Simulation summary

Q: What does HSE06 give for Y₄Co₄InGa in C2, monoclinic (FM state)?
A: The calculated band-gap energy is 0.0 eV.

Task: estimate the HSE06 result for DyRu₂BP in Cmcm, orthorhombic (under biaxial strain of -1.5% in the (001) plane).
Answer: V/N 14 A^3/atom

Task: estimate the r2SCAN result for ScAu₄Sn in F-43m, cubic (constrained to the ScCu₄Sn lattice).
Answer: DOS within ~0.2 eV of EF 0.603 states/eV per atom

Q: What does HSE06 give for HfZr₂VN₄ in Cm, monoclinic (ε = +1.5% along [100], all other strain components zero)?
A: The DOS within ~0.4 eV of EF is 0.187 states/eV per atom and the max. atomic spin moment ms is 1.925 μ_B.

Task: estimate the HSE12s result for Li₂RhGa in F-43m, cubic (under biaxial strain of -1.2% in the (001) plane).
Answer: V/N 13 A^3/atom
Measurements on unstrained Li2RhGa (F-43m) find a volume of 13.72 Å³/atom (diffraction).

Q: What does HSE06+D3 give for α-mercury sulfide (under biaxial strain of -0.75% in the (11-20) plane) (remark: doubtful: two programs disagree under rev-vdW-DF2)?
A: The calculated band-gap energy is 2.5 eV.
When unstrained HgS (α (cinnabar, hexagonal), P3121) is measured, the band gap is 2.0 eV.

Q: What does optB88-vdW give for CsRb₃P₂Br₁₀ in Pmm2, orthorhombic (at 1 GPa)?
A: The calculated band-gap energy is 2.3 eV.

Task: estimate the r2SCAN result for Mg2PbHg9S6Te6 in Cm.
Answer: mean first-shell distance at the Pb site 2.905 Å

Task: estimate the r2SCAN result for W₂Ge₃ in C2/m, monoclinic.
Answer: DOS within ~0.2 eV of EF 0.384 states/eV per atom

Task: estimate the PBEsol result for CoAgPtNiAl₄ in Pmmm, orthorhombic.
Answer: DOS within ~0.2 eV of EF 0.433 states/eV per atom, spin polarisation near the Fermi level -7.63 % and max. atomic spin moment ms 0.346 μ_B

Task: estimate the r2SCAN result for MgLa₂ZrO₆ in R-3, rhombohedral (under biaxial strain of +1% in the (0001) plane).
Answer: reciprocal of the direction-averaged inverse hole effective mass 1.144 m_e, median photon energy of the optical transitions 8.743 eV, total energy per atom referenced to zero strain 2.670 meV/atom and mean in-plane stress σ∥ (positive = tensile) 3.472 GPa

Q: What does PET-MAD-S 1.6+D3(BJ) (machine-learned potential) give for C₂As₂F₁₂N₂Te₄ in P2₁/c, monoclinic (at 4 GPa)?
A: The V/N is 16 A^3/atom.